Calculations on CuZnZr [P-6m2] with AM05+SOC yield an average volume per atom of 15.5 Å^3/atom.
Calculations on BiSbS2O2 [Cmcm] with SOGGA yield an average volume per atom of 17.6 Å^3/atom.
With AM05, we obtain for CuInO3SSr2 [P4/nmm] ((001) in-plane biaxial strain of +1.6%) an average volume per atom of 16.3 Å^3/atom.
With HSE06 hybrid DFT, we obtain for Ti4RuPd [P4/mmm] an average volume per atom of 15.4 Å^3/atom.
With DFT-LDA, we obtain for Ag2MgSc3 [P4/mmm] an average volume per atom of 19.9 Å^3/atom.
With rev-vdW-DF2, we obtain for rhombohedral tungsten disulfide (under 1 GPa pressure) an average volume per atom of 17.6 Å^3/atom. Experimentally, WS2 (R3m) at ambient pressure has a volume of 17.74 Å³/atom (diffraction).
Calculations on MgZnO2 [Pmmn] (at 12 GPa) with rigid-ion Morse (force field) yield an average volume per atom of 8.8 Å^3/atom.
Calculations on C2GaSiTi4 [P-6m2] with DFT-LDA yield an average volume per atom of 12.7 Å^3/atom.
Calculations on L12 Cu3Pd with PET-OMAD-S (machine-learned potential) yield an average volume per atom of 12.2 Å^3/atom. In experiments on it, the volume is 12.56 Å³/atom (diffraction).
With rev-vdW-DF2, we obtain for Lu2IClBr4 [P1] an average volume per atom of 34.0 Å^3/atom.
Calculations on CaGeLi2S2Se2 [Fmm2] with DFT (PBEsol) yield an average volume per atom of 20.5 Å^3/atom.
Calculations on C2PSiZr4 [P-6m2] with r2SCAN meta-GGA yield an average volume per atom of 16.0 Å^3/atom.
Calculations on In2AlGaB2P6 [P1] with r2SCAN+rVV10 yield an average volume per atom of 18.5 Å^3/atom.
With r2SCAN meta-GGA, we obtain for Mo4NbW [Cmmm] an average volume per atom of 16.0 Å^3/atom.
Calculations on Al3BN2P2 [P3m1] with DFT (PBEsol) yield an average volume per atom of 13.1 Å^3/atom.
Calculations on HfSe3Te3Zr2 [P3m1] with rVV10 yield an average volume per atom of 28.5 Å^3/atom.
With rev-vdW-DF2, we obtain for AuCuI4RbTl [C2] (uniaxial strain ε = -1% along [100]) an average volume per atom of 38.7 Å^3/atom.
With r2SCAN meta-GGA, we obtain for IrNiPtZr [Pmmm] an average volume per atom of 15.0 Å^3/atom.
With DFT (PBEsol), we obtain for rock-salt InSe [Fm-3m] an average volume per atom of 24.6 Å^3/atom.
Calculations on H6IrPbRb [P3m1] with optB88-vdW yield an average volume per atom of 14.3 Å^3/atom.
With PET-OMat-S (machine-learned potential), we obtain for AsNSc2 [P4/mmm] an average volume per atom of 16.4 Å^3/atom.
Calculations on Bi2Cs2K2Zn [R-3m] with r2SCAN meta-GGA yield an average volume per atom of 49.7 Å^3/atom.
Calculations on wurtzite gallium phosphide (under 1 GPa pressure) with r2SCAN meta-GGA yield an average volume per atom of 20.0 Å^3/atom. Measurements on GaP (F-43m) at ambient pressure find a volume of 20.24 Å³/atom (diffraction).
Calculations on 4H-Ge [P63/mmc] with SG4 yield an average volume per atom of 22.6 Å^3/atom. When Ge (Fd-3m) is measured, the volume is 22.63 Å³/atom (298 K, diffraction).